With PBE+D3(BJ), we obtain for BiTaSe4 [P-6m2] (+1.5% biaxial strain in the (0001) plane) a cell length a of 3.609 angstrom, a c lattice constant of 13.04 angstrom, a density of 7.965 g/cc, an average distance from each atom to its closest neighbor of 2.759 angstrom, a minimum distance from Se to its nearest neighbors of 2.642 angstrom and a maximum first-shell bond length around selenium of 2.877 angstrom.
With DFT-PBEsol, we obtain for Ba2ScNbO6 [P4/mmm] (at 7.5 GPa) a calculated minimum direct band gap of 0.592 eV.
With DFT-PBEsol, we obtain for rhombohedral ordered Mg$_{0.5}$Zn$_{0.5}$O [R3m, rhombohedral] ((10$\bar{1}$0) biaxial strain, ε$_{∥}$ = -2.25%, ε$_{⊥}$ = 0) (remark: without LO-TO splitting) a highest optical phonon frequency at Γ of 578 cm-1.
With DFT-PBE, we obtain for orthorhombic Si$_{3}$Ge$_{2}$Sn [Imm2, orthorhombic] (under biaxial strain of -0.5% in the (001) plane) a calculated bandgap energy of 0.2 eV.
With DFT (LDA), we obtain for Al [Fm-3m] a K$_{0}$ of 94 GPa. When it is measured, the bulk modulus is 75 GPa (pure, soft).
Calculations on InAl2N3 [Cmc21] (-1% biaxial strain in the (001) plane) with DFT-PBE yield a reciprocal of the direction-averaged inverse hole effective mass of 0.622 mₑ, a strain energy of 2.972 meV atom⁻¹ and an average in-plane stress (tensile positive) of -3.835 GPa.
Calculations on orthorhombic SnZr$_{2}$SiO$_{8}$ [Pmmm, orthorhombic] with LAK (remark: doubtful: it includes the strain energy of another functional's geometry) yield a formation enthalpy of -2.9 eV/atom.
With MACE-MPA-0 (machine-learned potential), we obtain for monoclinic ordered Mg$_{0.5}$Zn$_{0.5}$Se [Cm, monoclinic] a polycrystalline shear modulus in the Voigt-Reuss-Hill approximation of 19.61 GPa and a polycrystalline Young's modulus (Hill) of 51.94 GPa.
With GFN1-xTB (tight binding), we obtain for rhombohedral NiCo$_{2}$RuSi$_{8}$ [R3m, rhombohedral] (under 5 GPa) a volume of 14 A^3/atom.
Calculations on trigonal Nb$_{3}$HfSi$_{2}$C$_{6}$ [P3m1, trigonal] with DFT (LDA) yield a calculated bandgap energy of 0.0 eV.
Calculations on Mg2Cd4HgSe7 [R3m] with DFT-PBEsol yield a calculated bandgap energy of 0.3 eV.
Calculations on a 2D sheet of Pb$_{3}$Ge$_{5}$S$_{3}$Se$_{5}$ (keeping the Sn$_{3}$Ge$_{5}$S$_{3}$Se$_{5}$ lattice) with r²SCAN+rVV10 (remark: doubtful) yield a CBM depth below vacuum of 4.3 eV.
Calculations on tetragonal Nb$_{2}$ScKO$_{6}$ [P4/mmm, tetragonal] with DFT-PBE (remark: without LO-TO splitting) yield a highest optical phonon frequency at Γ of 757 cm-1.
With SevenNet-0 (machine-learned potential), we obtain for ordered InGa₀.₅Al₀.₅S₃ [P6̄m2, no. 187] a polycrystalline shear modulus in the Voigt-Reuss-Hill approximation of 19.61 GPa, a polycrystalline Young's modulus (Hill) of 53.90 GPa, an elastic modulus C$_{11}$ of 92.54 GPa, an elastic modulus C$_{12}$ of 71.64 GPa, an elastic modulus C$_{13}$ of 52.11 GPa and an elastic modulus C$_{33}$ of 108.0 GPa.
With DFT-PBE, we obtain for PtAs2 [Pnnm] (on the lattice of NiAs2) an average DOS within approximately ±0.2 eV of the Fermi level of 0.109 states/eV per atom.
With GFN1-xTB (tight binding), we obtain for α-Si$_{3}$N$_{4}$ (under biaxial strain of -2% in the (0001) plane) a strain energy of 10.08 meV atom⁻¹ and an average in-plane stress (tensile positive) of -7.134 GPa.
With DFT-PBEsol, we obtain for cubic CdHgSb [F$\bar{4}$3m, cubic] a volume of 27 A^3/atom.
With DFT-PBEsol, we obtain for monoclinic ordered W$_{0.75}$Mo$_{0.25}$Si$_{2}$ [P2/m, monoclinic] (under biaxial strain of -1.2% in the (010) plane) a maximum first-shell bond length around tungsten of 2.608 angstrom and an out-of-plane strain ε$_{⊥}$ for the (010) orientation of 0.427 %.
Calculations on GaScAl2O6 [R3] (-2.25% biaxial strain in the (0001) plane) with PET-MAD-S 1.6+D3(BJ) (machine-learned potential) yield a strain energy of 15.52 meV atom⁻¹ and an average in-plane stress (tensile positive) of -11.99 GPa.
Calculations on ScTaH2 [Pmmm] with DFT-PBE (remark: without LO-TO splitting) yield a highest optical phonon frequency at Γ of 1447 cm-1.
Calculations on tetragonal SnZrBa$_{2}$O$_{6}$ [P4/mmm, tetragonal] ((100) biaxial strain, ε$_{∥}$ = +3%, ε$_{⊥}$ = 0) with WC yield a calculated bandgap energy of 1.3 eV. In the lab, unstrained BaZr0.5Sn0.5O3 (alloy, Pm-3m) shows a band gap of 4.2 eV (UV-vis diffuse reflectance at room temperature).
With DFT-PBEsol, we obtain for trigonal ZnCd$_{2}$SeTe$_{2}$ [P3m1, trigonal] (under biaxial strain of +1.6% in the (10$\bar{1}$0) plane) a volume of 31 A^3/atom.
With PET-MAD-S 1.6 (machine-learned potential), we obtain for monoclinic Sn$_{3}$GeSi$_{2}$N$_{8}$ [Pm, monoclinic] a formation enthalpy of -0.3 eV/atom.
Calculations on AuCuSnSb [P3m1] with DFT-PBE yield a lowest zone-centre optic mode frequency (negative when imaginary) of 69.46 cm-1.
Calculations on Mg3Al2N4 [C2/c] (-1.2% uniaxial strain along [100]) with DFT-PBEsol yield a conduction-band effective mass of 0.27 mₑ.
With DFT-PBEsol, we obtain for orthorhombic PdLi$_{2}$O$_{2}$ [Immm, orthorhombic] (under uniaxial strain of -2.25% in the [010] direction, other dimensions fixed) an average distance from each atom to its closest neighbor of 1.920 angstrom, a minimum distance from Li to its nearest neighbors of 1.894 angstrom and a maximum first-shell bond length around lithium of 2.037 angstrom.
With DFT-PBEsol, we obtain for rhombohedral ordered InP$_{0.5}$Sb$_{0.5}$ [R$\bar{3}$m, rhombohedral] (under biaxial strain of +2% in the (0001) plane) an average DOS within approximately ±0.2 eV of the Fermi level of 0.499 states/eV per atom, an avg. Fermi velocity v$_{F}$ of 7.757 10⁵ m/s, a strain energy of 4.656 meV atom⁻¹ and an average in-plane stress (tensile positive) of 1.750 GPa.
Calculations on tetragonal AlSc$_{2}$YN$_{4}$ [I4/mmm, tetragonal] with PET-OMAD-S (machine-learned potential) yield a volume of 11 A^3/atom.
Calculations on WMoO6 [P4/mmm] with DFT-PBE (remark: doubtful) yield an average DOS within approximately ±0.2 eV of the Fermi level of 0.080 states/eV per atom.
With CHGNet 0.3.0 (machine-learned potential), we obtain for tetragonal ZnPr$_{2}$O$_{4}$ [I4/mmm, tetragonal] (remark: without LO-TO splitting) a highest optical phonon frequency at Γ of 446 cm-1.
Calculations on a 2D sheet of SnPbCl$_{4}$ (+4% uniaxial strain along the shortest lattice vector, other dimensions fixed) with DFT-r2SCAN yield a CBM depth below vacuum of 4.3 eV.
With PBE0@PBE, we obtain for cubic Ag$_{6}$MgCl$_{8}$ [Fm$\bar{3}$m, cubic] (under biaxial strain of +0.8% in the (110) plane) a calculated minimum direct band gap of 3.358 eV.